DFT results

With r²SCAN, we obtain for ordered Cd0.375Zn0.625Br2 [C2, #5] a volume of 32.7 Å³ per atom.
With r²SCAN, we obtain for Co3S4 [Fd-3m, #227] a volume of 15.1 Å³ per atom. When it is measured, the volume is 14.91 Å³/atom (diffraction).
Calculations on CdTe3 [Cc, #9] with r²SCAN+rVV10 yield a volume of 32.3 Å³ per atom.
With r²SCAN, we obtain for CoMnSe2 [P-4m2] a volume of 23.0 Å³ per atom.
Calculations on Cs2Sn2O3 [I213] with r²SCAN+rVV10 yield a volume of 25.3 Å³ per atom. Experiment gives Cs2Sn2O3 (Pnma) a volume of 26.63 Å³/atom (diffraction).
Calculations on AcMoO3 [Pnma] with r²SCAN+U yield a volume of 14.1 Å³ per atom.
With r²SCAN, we obtain for AlCoO2 [R-3m, #166] a volume of 9.8 Å³ per atom.
Calculations on Au2BaS2 [I4_1/amd, #141] with r²SCAN+rVV10 yield a volume of 26.3 Å³ per atom. Measurements on it find a volume of 26.10 Å³/atom (293 K, diffraction).
Calculations on PbBi2Si3O9(TeO3) [P213] with r²SCAN yield a volume of 14.3 Å³ per atom.
Calculations on ThVB2O6 [R-3, #148] with r²SCAN+U yield a volume of 11.5 Å³ per atom.
Calculations on NiNb4Zr4 [I4/mmm, #139] with r²SCAN yield a volume of 19.2 Å³ per atom.
With r²SCAN, we obtain for Ni3Sb [Pm-3m, #221] a volume of 12.6 Å³ per atom. Experimentally, Ni3Sb (Pmmn) has a volume of 13.02 Å³/atom (diffraction).